DFT results

r2SCAN+SOC gives a neutral nitrogen vacancy in Ti3InN in #65 (relative to the pure elements, supercell of 30 atoms) (remark: doubtful: it includes the strain energy of another functional's geometry) an E_f of 5.0 eV.

HSEsol gives tungsten substituting for titanium in HfTiTaPd in #99 (1 in every 8 substituted) a DOS near EF (about ±0.4 eV) of 0.694 states/eV per atom.

HISS gives a (010)-oriented lanthanum sulfide surface in #12 (thickness t = 6.3 Å) a theoretical E_gap of 3.5 eV. Experiment gives bulk La2S3 (phase not stated) a band gap of 2.91 eV.

DFT-HSE06 predicts that c-boron phosphide has a theoretical E_gap of 2.1 eV. Measurements on it find a band gap of 2.0 eV (300 K).